Calculated properties

We ran LDA (VWN) on GaBNP (P-6m2, no. 187) and found that its computed smallest direct gap is 0.398 eV.
We ran DFT-LDA on Ca3SnI8 (P3m1, no. 156) (+1% biaxial strain in the (0001) plane) (remark: doubtful) and found that its hole mass (harmonic mean over directions) is 1.970 m_e.
We ran MACE-MPA-0 (machine-learned potential) on W3Mo2CrN6 (C2/m, no. 12) and found that its bulk modulus is 404 GPa.
We ran DFT-LDA on MnPtSe2 (P-3m1) and found that its density of states within about 0.4 eV of the Fermi level is 0.710 states/eV per atom and its largest spin moment on one atom is 2.958 μB.
We ran DFT (PBE) on In3Al2NAs4 (R3m, no. 160) (remark: doubtful: it includes the strain energy of another functional's geometry) and found that its formation energy is -0.16 eV per atom.
When fluorite-type CoSi2 (Fm-3m, no. 225) (+3% uniaxial strain along [110], other dimensions held) is calculated with DFT (PBE), the density of states within about 0.2 eV of the Fermi level is 0.344 states/eV per atom and the mean Fermi velocity is 7.334 10⁵ m/s.
We ran HSE06 hybrid DFT on Sc5InN6 (P-3m1, no. 164) and found that its computed smallest direct gap is 2.365 eV.
Experimentally, unstrained BeO (P63mc) has a band gap of 10.6 eV. When wurtzite BeO (P6_3mc, no. 186) (+3% uniaxial strain along [11-20]) is calculated with GW (G0W0 from PBE), the computed smallest direct gap is 10.11 eV.
When PdPb4 (Ccce) (+0.5% uniaxial strain along [010]) is calculated with DFT (PBEsol), the volume is 26.9 Å³ per atom.
When TaNbSi2C4 (P3m1, no. 156) (P3m1 order with 20% unlike pairs) is calculated with r2SCAN meta-GGA (remark: doubtful: it includes the strain energy of another functional's geometry), the formation energy is -0.09 eV per atom.
When NaLiNb2O6 (R3, no. 146) (+3% uniaxial strain along [0001]) is calculated with SevenNet-0 (machine-learned potential), the volume is 12.2 Å³ per atom.
We ran DFT (PBE) on GeSc2Se2Te2 (I-4m2) (+1.5% uniaxial strain along [100]) (remark: doubtful: the gap is so narrow that the bands may be inverted) and found that its hole mass (harmonic mean over directions) is 0.421 m_e.
We ran DFT-LDA on InGaAs2 (P3m1, no. 156) and found that its density is 5.598 g/cm³, its mean distance to the nearest neighbour is 2.486 Å, its lattice constant a is 4.119 Å, its lattice constant c is 20.25 Å and its mean distance from the As site to its 4 nearest neighbours is 2.527 Å.
We ran RPBE on Sn3Hf3P5N3 (P-6, no. 174) (remark: doubtful: it includes the strain energy of another functional's geometry) and found that its formation energy is -0.23 eV per atom.
When PtNiSi2 (Pmc2_1, no. 26) (-2% uniaxial strain along [010]) is calculated with WC, the computed band gap is 0.00 eV.
When unstrained Al (Fm-3m) is measured, the volume is 16.41 Å³/atom (diffraction). We ran rVV10 on hexagonal close-packed Al (-0.5% biaxial strain in the (0001) plane) and found that its volume is 16.4 Å³ per atom.